Simulation summary

Rb2K2AuBr2Cl (P2/m)
functional: LDA
theoretical smallest direct gap: 3.134 eV

Al$_3$N$_2$As (Cmc2$_1$, #36)
functional: PBEsol
theoretical smallest direct gap: 2.027 eV

Mn$_2$SnSe$_4$ (I$\bar{4}$2m, #121), on the lattice of Mn2GeSe4
functional: HSE06
theoretical smallest direct gap: 1.735 eV
highest spin moment of any atom: 4.313 μ_B

Ga$_2$Al$_4$P$_3$As$_3$ (Pm, #6), -1% biaxial strain in the (001) plane
functional: PBEsol+D3(BJ)
theoretical smallest direct gap: 1.268 eV

CS$_{14}$ (R$\bar{3}$m, #166), at 8 GPa
functional: evGW0@r2SCAN
theoretical smallest direct gap: 3.598 eV

BeHg$_3$S$_4$ (P$\bar{4}$3m, #215), +1.2% biaxial strain in the (001) plane
functional: M06-SX
theoretical smallest direct gap: 1.640 eV

MgPb$_3$S$_2$SeTe (I4mm, #107), +1.6% uniaxial strain along [110]
functional: HSE06
theoretical smallest direct gap: 1.225 eV
median photon energy of the optical transitions: 3.611 eV

ScAsS$_4$ (I$\bar{4}$, #82)
functional: HSE06
remark: doubtful: it relaxed to a cell whose proportions differ from the given one's by over 8%
theoretical smallest direct gap: 2.431 eV
hole conductivity effective mass (directional harmonic mean): 1.829 m0
G$_{Hill}$: 4.03 GPa
E$_{VRH}$: 10.81 GPa
c$_{11}$: 21.44 GPa
c$_{12}$: 7.63 GPa

Ba$_3$SrNb$_2$O$_9$ (P$\bar{3}$m1, #164)
functional: r2SCAN+rVV10
theoretical smallest direct gap: 3.376 eV

CsCl-type magnesia, at 4 GPa
functional: DD-RSH-CAM
theoretical smallest direct gap: 7.228 eV
lab value: MgO (Fm-3m) at ambient pressure: band gap 7.8 eV

BaCuPTe$_4$ (I$\bar{4}$, #82)
functional: HSE06
theoretical smallest direct gap: 1.581 eV
hole conductivity effective mass (directional harmonic mean): 0.391 m0

Ga$_4$Al$_3$As$_7$ (P1, #1)
functional: rev-vdW-DF2
theoretical smallest direct gap: 0.909 eV

calcium hexafluorotitanate (CaTiF$_6$) (Fm$\bar{3}$m, #225), +1% biaxial strain in the (001) plane
functional: r2SCANh
theoretical smallest direct gap: 6.484 eV

CaSeF (C2/m, #12)
functional: HSE06
theoretical smallest direct gap: 3.548 eV
hole conductivity effective mass (directional harmonic mean): 2.560 m0

NaScTe2 (R-3m)
functional: GW (G0W0 from HSE06)
theoretical smallest direct gap: 2.792 eV

Cd$_4$GeSiO$_8$ (P2/m, #10), +2.4% biaxial strain in the (010) plane
functional: PBE0-1/3
theoretical smallest direct gap: 3.528 eV

titanium(IV) sulfide (TiS$_2$) (R$\bar{3}$m, #166)
functional: HSE06
theoretical smallest direct gap: 1.157 eV

ScBN$_2$ (P3m1, #156)
functional: r2SCAN+rVV10
remark: doubtful: the gap is so narrow that the bands may be crossed or inverted
theoretical smallest direct gap: 0.165 eV

C$_6$H$_{14}$N$_8$NiO$_2$ (P2$_1$/c, #14)
functional: rev-vdW-DF2
theoretical smallest direct gap: 1.221 eV

gamma-indium monoselenide (R3m, #160), +1% uniaxial strain along [1-100]
functional: HSE06+D3
theoretical smallest direct gap: 1.135 eV
strain energy E$_s$: 0.546 meV atom⁻¹
uniaxial stress (+ tensile, − compressive): 0.581 GPa
lab value: unstrained InSe (rhombohedral, R3m): smallest direct gap 1.35 eV

BaSr2Ti3O9 (P4/mmm), +1% biaxial strain in the (100) plane
functional: HSE06
theoretical smallest direct gap: 3.402 eV

SrPbSn$_2$O$_6$ (I$\bar{4}$2m, #121), -1.5% biaxial strain in the (100) plane
functional: WC
theoretical smallest direct gap: 2.156 eV

ordered LaP$_{0.8}$As$_{0.2}$ (Immm, #71)
functional: HSE06
remark: doubtful: the gap is so narrow that the bands may be crossed or inverted
theoretical smallest direct gap: 0.489 eV

Al$_5$GaPBi$_2$Sb$_3$ (Cm, #8)
functional: PBEsol
theoretical smallest direct gap: 0.160 eV

KYHfTiO6 (F-43m), at 4 GPa
functional: QSGW
theoretical smallest direct gap: 4.929 eV

lanthanum orthoantimonate (LaSbO$_4$) (I4$_1$/a, #88)
functional: HSE06
theoretical smallest direct gap: 4.594 eV

In3AlGaPAs4 (C2), -1.5% biaxial strain in the (100) plane
functional: HSE06
theoretical smallest direct gap: 1.194 eV
strain energy E$_s$: 4.563 meV atom⁻¹

SiO2 (Fd-3m), +1.5% uniaxial strain along [111]
functional: PBE0@PBE
theoretical smallest direct gap: 7.905 eV
lab value: unstrained SiO2 (P42/mnm): optical gap 8.75 eV (single crystal, 290 K, optical absorption threshold)

C$_6$H$_8$O$_4$ (P1, #1)
functional: M06
theoretical smallest direct gap: 5.822 eV

Al2TaNbO8 (P2)
functional: DD-RSH-CAM
theoretical smallest direct gap: 6.214 eV
median photon energy of the optical transitions: 11.57 eV

carbon ditelluride (CTe$_2$) (Pbcn, #60), +2.4% biaxial strain in the (001) plane
functional: DD-PBE0
theoretical smallest direct gap: 2.116 eV

monoclinic C3H5AuFN (#11)
functional: r2SCAN+D4+SOC
theoretical smallest direct gap: 3.850 eV